formula, symmetry, case, experiment, method, remark, result
rhombohedral bismuth(III) telluride, "R-3m, No. 166", "point defect As_Te (3-fold site), sublattice concentration 1/21", -, r²SCAN+D3(BJ), -, ΔE_sub 1.17 eV
MgY2Te4, I41/amd, "Ag substituting for Mg, 1 in 4", -, WC, doubtful: it includes the strain energy of another functional's geometry, ΔE_sub 2.16 eV
AuAg4, I4/m, -, -, PBEsol, -, formation enthalpy -0.04 eV atom⁻¹
Cd₃HgZn₃S₇, "R3m, No. 160", "neutral point defect V_Zn (site 1 of 3), simulation box of 42 atoms", -, r²SCAN+D3(BJ), "doubtful: the moment doesn't fit the electron count, so bands are partly filled on this k-mesh", total spin magnetic moment of the cell 1.75 μ_B; highest spin magnetic moment among all atomic sites 0.288 μ_B
InAl₄PSb₄, "I-4, No. 82", -, -, r2SCAN, -, formation enthalpy -0.33 eV atom⁻¹
TiMoTe4, P-3m1, "I substituting for Te (site 1 of 4), 1 in 24", -, r²SCAN+rVV10, -, lattice parameter along the a axis 3.641 Å; average nearest-neighbor distance at the 3-coordinate dopant site 2.829 Å; relative change in mean atomic volume 0.229 %
HfCo₆As₄, "P-6m2, No. 187", "neutral point defect Oᵢ, 33-atom supercell, elemental reference states", -, r2SCAN, doubtful: it includes the strain energy of another functional's geometry, E_form 1.30 eV
ordered Sn₀.₁₂₅Ge₀.₆₈₇₅Si₀.₁₈₇₅, "Pm, No. 6", -, -, r²SCAN+SOC, doubtful: it includes the strain energy of another functional's geometry, formation enthalpy 0.05 eV atom⁻¹
(110) ScHfP₂ surface, "I4₁/amd, No. 141", 5.5 Å slab, -, HSE06, -, workfunction 3.95 eV
YCu₆Ge₂, "P4/mmm, No. 123", "neutral point defect Hᵢ, simulation box of 36 atoms", -, rMS-RPBEl, -, N(E) within ~0.4 eV of EF 0.296 states/eV per atom
MgPd3Cu2, P-3m1, "(10-10) surface, 3.7 Å film", -, r2SCAN, -, ⟨dNN⟩ 2.499 Å; separation of the film's two opposite outermost atomic planes 2.350 Å; shortest interatomic contact 2.458 Å
NpH3, P-3m1, "neutral Np vacancy, 48-atom cell, H-rich", -, PBEsol+D3(BJ)-ATM, doubtful: it includes the strain energy of another functional's geometry, E_form 1.27 eV
Ir₃S₈, "R-3, No. 148", -, -, r2SCAN, -, lattice parameter along the a axis 7.993 Å; lattice constant c 9.980 Å; crystallographic density Dx 7.516 g/cm³; ⟨dNN⟩ 2.223 Å; mean separation ⟨d⟩ between iridium and its 6 closest neighbors 2.370 Å
SrCuSeF, P4/nmm, -, "SrCuSeF (P4/nmm): optical gap 2.8 eV (at an unstated temperature, by optical transmission, on a film)", GW (G0W0@PBEsol), -, computed E_gap 2.11 eV
HfGeO4, P21/c, -, -, HSE06@PBE, -, computed E_gap 4.44 eV
(10-11) SrBi₂O₆ surface, "P6₃/mcm, No. 193", 8.8 Å slab, bulk SrBi2O6 (P-31m): optical gap 2.0 eV (diffuse reflectance), HSE06, -, computed E_gap 2.46 eV
LaZn₂GaGe, "P4/nmm, No. 129", "neutral point defect Ge_Ga, 40-atom supercell, elemental reference states", -, PBEsol, -, E_form 0.28 eV
BeZn₂SSe₂, "Imm2, No. 44", -, -, PBEsol, -, formation enthalpy -0.74 eV atom⁻¹
(010) SnSi₃CGe₃ surface, "Amm2, No. 38", 20.6 Å slab, -, LDA, -, workfunction 4.77 eV
SrCuO2, Cmcm, "W substituting for Cu, 1 in 8", -, r²SCAN+SOC, -, N(E) within ~0.4 eV of EF 0.195 states/eV per atom
Ba₃Ti₂MnO₉, "P-3m1, No. 164", "neutral point defect Liᵢ, simulation box of 45 atoms", -, PBEsol, -, total spin magnetic moment of the cell 8 μ_B; highest spin magnetic moment among all atomic sites 2.277 μ_B
ordered GaAs₀.₇₅Sb₀.₂₅, "I-42m, No. 121", "neutral point defect Ga_Sb, simulation box of 32 atoms", -, PBEsol, -, computed E_LUMO − E_HOMO 0.000 eV
MgAl₃Sc₂Cd₂, "Immm, No. 71", -, -, LDA, doubtful: it includes the strain energy of another functional's geometry, formation enthalpy -0.30 eV atom⁻¹
Sc₄InGaN₂, "P-6m2, No. 187", -, -, BEEF-vdW, -, computed E_gap 0.00 eV
Ga5N4P, R3m, "neutral Ga vacancy (site 2 of 5), 30-atom cell", -, HSE06, -, N(E) within ~0.4 eV of EF 0.239 states/eV per atom
HfTiN, "C2/m, No. 12", "neutral point defect Hfᵢ, 36-atom supercell, elemental reference states", -, HSE06, doubtful: it includes the strain energy of another functional's geometry, E_form 8.93 eV
GdBiO4, P21/c, -, -, SevenNet-l3i5 (machine-learned potential), without LO-TO splitting, highest Γ-point phonon frequency 613 cm^-1
CdHg2Te3, I-4m2, "(100) surface, 6.9 Å film", -, PBEsol, -, valence band maximum below the vacuum level 4.99 eV
ScZnIn₂, -, "(001) film, approximately 7 Å in thickness, {0001}-oriented in the parent hexagonal frame, magnesium in place of the outermost indium", -, optB88-vdW, -, N(E) within ~0.2 eV of EF 0.746 states/eV per atom
(100) Y₂Pt₂Sn surface, "P4/mbm, No. 127", 3.8 Å slab, -, HSE06, -, computed E_gap 0.00 eV
PdCuGaO₄, "Imma, No. 74", "point defect Sn_Pd, sublattice concentration 1/4", -, r2SCAN, -, lattice parameter along the a axis 5.916 Å; lattice constant b 6.103 Å; lattice constant c 8.504 Å; average nearest-neighbor distance at the 6-coordinate dopant site 2.074 Å; relative change in mean atomic volume 1.728 %
MgSc₄Cu₅, "P4/mmm, No. 123", "neutral point defect V_Mg, 40-atom supercell, elemental reference states", -, SCAN+rVV10, doubtful: it includes the strain energy of another functional's geometry, E_form 2.20 eV